At the HSE12 level, the (100) surface of FrAlPo2 [C2/c] (11.2 Å film) shows a theoretical direct band gap of 2.166 eV.
According to HSE12, the (1 0 1) facet of zinc silicate [I$\bar{4}$2m] (12.1 Å film) has a theoretical direct band gap of 5.255 eV. Experiment gives bulk Zn2SiO4 (willemite, R-3) a band gap of 5.4 eV.
According to HSE12s, the (11-20) surface of KScSe2 [R3m] (13.8 Å film) has a theoretical direct band gap of 2.572 eV.
According to HSE06+D3(BJ), an atomically thin sheet of Sn$_3$Zr$_2$S$_3$Se$_7$ [Cm] (2 layers) has a theoretical direct band gap of 1.201 eV.
At the DFT-PBEsol level, the (010) surface of Ag2TlAsS4 [I222] (10.2 Å film) shows a theoretical direct band gap of 1.112 eV.
According to DFT-r2SCAN, the (11$\bar{2}$0) facet of Cu$_2$MgSe$_2$ [R$\bar{3}$m] (11.7 Å film) has a theoretical direct band gap of 0.946 eV.
At the DFT-HSE06 level, the (010) surface of Ba3Sc2Bi4 [C2/m] (9.9 Å film) shows a theoretical direct band gap of 0.840 eV.
According to HSE06+D3, InSb$_3$STe$_5$ [Cm] has a theoretical direct band gap of 0.779 eV.
According to DFT-HSE06, the (0 1 0) facet of AlInTe$_3$ [P2$_1$/c] (12.2 Å film) has a theoretical direct band gap of 1.588 eV.
At the DFT-HSE06 level, the (0 1 0) facet of GaAuS$_2$ [Cc] (4.2 Å film) shows a theoretical direct band gap of 2.691 eV.
At the HSE12 level, the (1 0 1) facet of Ga$_2$Ca$_3$O$_6$ [I4/mmm] (11.1 Å film) shows a theoretical direct band gap of 4.363 eV.
At the DFT-PBEsol level, ordered Cs$_{0.4}$Li$_{0.6}$At [C2/m] shows a theoretical direct band gap of 2.752 eV.
At the DFT-r2SCAN level, Rb$_5$H$_3$Cl$_2$ [C2/m] shows a theoretical direct band gap of 3.767 eV.
At the r²SCAN+D3(BJ) level, the (1 0 0) facet of AlYN$_2$ [Pna2$_1$] (11.9 Å film) shows a theoretical direct band gap of 1.800 eV.
According to r²SCAN+rVV10, the (11$\bar{2}$0) facet of Pb$_2$NaRbAs$_2$ [P3m1] (10.7 Å film) has a theoretical direct band gap of 0.489 eV.
According to optB88-vdW, the (1 1 0) facet of ordered PbS$_{0.5}$Se$_{0.5}$ [I4$_1$/amd] (8.5 Å film) has a theoretical direct band gap of 1.314 eV. When bulk PbS0.5Se0.5 (alloy, Fm-3m) is measured, the band gap is 0.33 eV (300 K).
At the HSEsol level, the (11-20) surface of RbHgBiBr6 [P312] (14.6 Å film) shows a theoretical direct band gap of 3.613 eV.
At the DFT-HSE06 level, the (1 1 0) facet of ZnHgSSe [P222$_1$] (16.3 Å film) shows a theoretical direct band gap of 1.733 eV.
According to rVV10, a 2D slab of SbSiTe₃ [No. 148] (1 layer) has a theoretical direct band gap of 1.483 eV. Experimentally, bulk SbSiTe3 (R-3) has a band gap of 0.6 eV (powder, optical absorption edge).
According to HSEsol, the (0 1 0) facet of CaCs$_2$ClI$_3$ [Immm] (15.1 Å film) has a theoretical direct band gap of 4.585 eV.
According to DFT-HSE06, the (1 1 0) facet of In$_2$PBi [I$\bar{4}$2d] (6.7 Å film) has a theoretical direct band gap of 1.000 eV.
At the DFT-HSE06 level, the (100) surface of Mg2Cd3S4Se [Imm2] (8.2 Å film) shows a theoretical direct band gap of 3.076 eV.
According to DFT-HSE06, the (100) surface of Sr2AlBiO6 [I4/m] (8.3 Å film) has a theoretical direct band gap of 1.727 eV.
According to DFT-HSE06, the (0001) facet of lanthana [R$\bar{3}$c] (7.7 Å film) has a theoretical direct band gap of 3.372 eV. As measured, La2O3 (C-form, Ia-3) has an optical gap of 5.6 eV (film, onset of strong absorption, UV absorption edge).
According to DFT-PBEsol, the (11-20) surface of AgBr3 [R-3m] (8.4 Å film) has a theoretical direct band gap of 1.137 eV.
According to DFT-HSE06, the (0 1 0) facet of AgLaSrSe$_3$ [P2$_1$/m] (8.5 Å film) has a theoretical direct band gap of 2.540 eV.
According to r²SCAN-L, GaCsCl$_3$ [P$\bar{1}$] has a theoretical direct band gap of 4.061 eV.
According to HISS+SOC, the (10$\bar{1}$0) facet of yttrium fluoroselenide [P6$_3$/mmc] (10.5 Å film) has a theoretical direct band gap of 3.318 eV.
According to HISS, the (11-20) surface of BaLaNO [R3m] (9.4 Å film) has a theoretical direct band gap of 1.812 eV.
According to DFT-HSE06, BaTa2O6 [C2/m] has a theoretical direct band gap of 5.752 eV. Measurements on BaTa2O6 (tetragonal, P4/mbm) find a band gap of 3.8 eV.
At the DFT-HSE06 level, the (100) surface of Hg3STe2 [Cmc21] (20.0 Å film) shows a theoretical direct band gap of 0.767 eV.
According to HISS+SOC, RhTeBr [C2/m] has a theoretical direct band gap of 1.934 eV and a hole conductivity effective mass (directional harmonic mean) of 1.523 mₑ.